Computed values

Within PET-OMAD-S (machine-learned potential), C3 Hf3 N3 Ti1 Zr2 (P31m) is found to have a Hill-averaged shear modulus GH of 136.6 GPa, a Young's modulus E in the Hill approximation of 340.0 GPa, a highest zone-center phonon frequency of the computed cell of 709.4 cm^-1 and an E_mix (ref. HfZrCN and HfTiCN, both P3m1) of 11.41 meV/atom. Within PET-OMat-S+D3(BJ) (machine-learned potential), Bi2SeS2 (Pm) is found to have a Hill-averaged shear modulus GH of 16.98 GPa, a Young's modulus E in the Hill approximation of 43.40 GPa, a highest zone-center phonon frequency of the computed cell of 250.4 cm^-1 and an E_mix (ref. Bi₂S₃ and Bi₂Se₃, both R-3m) of 10.12 meV/atom. Within PBE, ordered Ga₀.₅In₀.₅Sb (P3m1) (remark: doubtful) is found to have a Hill-averaged shear modulus GH of 21.48 GPa, a Young's modulus E in the Hill approximation of 54.78 GPa, an elastic stiffness c11 of 69.15 GPa, an elastic stiffness c12 of 28.75 GPa, an elastic stiffness c13 of 20.90 GPa and an elastic stiffness c33 of 87.08 GPa. ordered PbSe₀.₅S₀.₅ (P4/mmm) was studied in WC, where its Hill-averaged shear modulus GH equals 30.16 GPa, its Young's modulus E in the Hill approximation equals 76.66 GPa, its E_mix (ref. PbS and PbSe, both Fm-3m) equals 14.40 meV/atom, its Poisson's ratio (Hill) equals 0.271, its longitudinal wave speed cL in a polycrystal equals 3.490 km/s and its S-wave velocity of the polycrystalline material equals 1.957 km/s. As measured, Li (Im-3m) has a shear modulus of 4 GPa (298 K, Hill average of elastic constants measured by nanoindentation), a Young's modulus of 7.82 GPa (acoustic pulse-echo), a C11 of 13.4 GPa (bcc, single crystal, 195 K, adiabatic), a C12 of 11.4 GPa (300 K), a C44 of 8.82 GPa (single crystal, 300 K) and a Poisson's ratio of 0.362 (bcc, 298 K, annealed). body-centered cubic Li was studied in MEAM (force field), where its Hill-averaged shear modulus GH equals 10.17 GPa, its Young's modulus E in the Hill approximation equals 25.08 GPa, its elastic stiffness c11 equals 23.15 GPa, its elastic stiffness c12 equals 11.89 GPa, its elastic stiffness c44 equals 15.11 GPa and its Poisson's ratio (Hill) equals 0.233. Within SevenNet-0 (machine-learned potential), Ba1 F7 H1 Pb1 Sr2 (Pm) is found to have a Hill-averaged shear modulus GH of 23.62 GPa, a Young's modulus E in the Hill approximation of 61.33 GPa, a highest zone-center phonon frequency of the computed cell of 1217 cm^-1, an E_mix (ref. Sr₃BaHF₇ and Pb₃BaHF₇, both Amm2) of -16.72 meV/atom, a Poisson's ratio (Hill) of 0.298 and a longitudinal wave speed cL in a polycrystal of 4.045 km/s. When Ta0.8Hf0.2C (alloy, Fm-3m) is measured, the Young's modulus is 484 GPa (nanoindentation). HfTa4C5 (R-3m) was studied in MACE-MPA-0 (machine-learned potential), where its Hill-averaged shear modulus GH equals 222.4 GPa, its Young's modulus E in the Hill approximation equals 554.4 GPa, its elastic stiffness c11 equals 647.7 GPa, its elastic stiffness c12 equals 208.8 GPa, its elastic stiffness c13 equals 234.0 GPa and its elastic stiffness c33 equals 633.1 GPa. Within PBEsol, ordered Hf₀.₅Ti₀.₅O₂ (Pmc2₁) is found to have a Hill-averaged shear modulus GH of 24.14 GPa, a Young's modulus E in the Hill approximation of 61.73 GPa, a Poisson's ratio (Hill) of 0.279, a longitudinal wave speed cL in a polycrystal of 4.233 km/s, a S-wave velocity of the polycrystalline material of 2.345 km/s and a Debye temperature from elastic constants of 295.1 K. Nb1 O4 W1 (Cmmm) was studied in PET-MAD-S 1.6 (machine-learned potential), where its Hill-averaged shear modulus GH equals 107.0 GPa, its Young's modulus E in the Hill approximation equals 281.3 GPa, its Poisson's ratio (Hill) equals 0.315, its longitudinal wave speed cL in a polycrystal equals 6.909 km/s, its S-wave velocity of the polycrystalline material equals 3.590 km/s and its Debye temperature from elastic constants equals 532.0 K. Ag1 Co10 Pd3 (Pm) was studied in MACE-MPA-0 (machine-learned potential), where its Hill-averaged shear modulus GH equals 84.05 GPa, its Young's modulus E in the Hill approximation equals 217.4 GPa, its highest zone-center phonon frequency of the computed cell equals 280.7 cm^-1, its E_mix (ref. Co₅Pd₂ and Co₅Ag₂, both R-3m) equals 3.625 meV/atom, its Poisson's ratio (Hill) equals 0.293 and its longitudinal wave speed cL in a polycrystal equals 5.476 km/s. Within SevenNet-0 (machine-learned potential), Co3 Ga1 Ti2 (P6₃/mmc) is found to have a Hill-averaged shear modulus GH of 41.64 GPa, a Young's modulus E in the Hill approximation of 116.3 GPa, an elastic stiffness c11 of 270.4 GPa, an elastic stiffness c12 of 147.4 GPa, an elastic stiffness c13 of 142.8 GPa and an elastic stiffness c33 of 277.0 GPa. As measured, GaSb (F-43m) has a shear modulus of 34.2 GPa (isotropic average of measured elastic constants), a Young's modulus of 76 GPa (sphalerite), a C11 of 88.87 GPa (single crystal, 293 K, ultrasonic), a C12 of 40.3 GPa (cubic), a C44 of 44.8 GPa (302 K, ultrasonic pulse-echo) and a Poisson's ratio of 0.3 (sphalerite). zincblende GaSb was studied in PET-OMat-S (machine-learned potential), where its Hill-averaged shear modulus GH equals 30.07 GPa, its Young's modulus E in the Hill approximation equals 73.96 GPa, its elastic stiffness c11 equals 74.13 GPa, its elastic stiffness c12 equals 31.41 GPa, its elastic stiffness c44 equals 37.81 GPa and its Poisson's ratio (Hill) equals 0.230. Ge1 N4 Si1 Sn1 (Pm) was studied in PBEsol, where its Hill-averaged shear modulus GH equals 64.60 GPa and its Young's modulus E in the Hill approximation equals 166.9 GPa. Within MACE-MPA-0 (machine-learned potential), TiAlO3 (R3c) is found to have a Hill-averaged shear modulus GH of 81.18 GPa, a Young's modulus E in the Hill approximation of 214.2 GPa, an elastic stiffness c11 of 354.9 GPa, an elastic stiffness c12 of 187.0 GPa, an elastic stiffness c13 of 118.7 GPa and an elastic stiffness c33 of 261.1 GPa. Zn5S2Se2Te (I-4m2) was studied in PBE, where its Hill-averaged shear modulus GH equals 27.71 GPa, its Young's modulus E in the Hill approximation equals 71.81 GPa, its elastic stiffness c11 equals 104.0 GPa, its elastic stiffness c12 equals 26.67 GPa and its elastic stiffness c13 equals 46.79 GPa. When Mg2SiO4 (Fd-3m) is measured, the shear modulus is 119 GPa (single crystal, Brillouin scattering), the C11 is 327 GPa (γ, ringwoodite, spinel, 298 K), the C12 is 112 GPa (γ, spinel type (ringwoodite)) and the C44 is 126 GPa (single crystal, Brillouin scattering). When Mg2SiO4 (forsterite, Pnma) is measured, the Young's modulus is 201.39 GPa. When Mg2SiO4 (olivine, Pnma) is measured, the Poisson's ratio is 0.24 (single crystal, 298 K, Hill average from single-crystal elastic constants, ultrasonic pulse). Mg2SiO4 (Fd-3m) was studied in PBEsol, where its Hill-averaged shear modulus GH equals 119.1 GPa, its Young's modulus E in the Hill approximation equals 294.0 GPa, its elastic stiffness c11 equals 327.4 GPa, its elastic stiffness c12 equals 113.0 GPa, its elastic stiffness c44 equals 127.7 GPa and its Poisson's ratio (Hill) equals 0.234.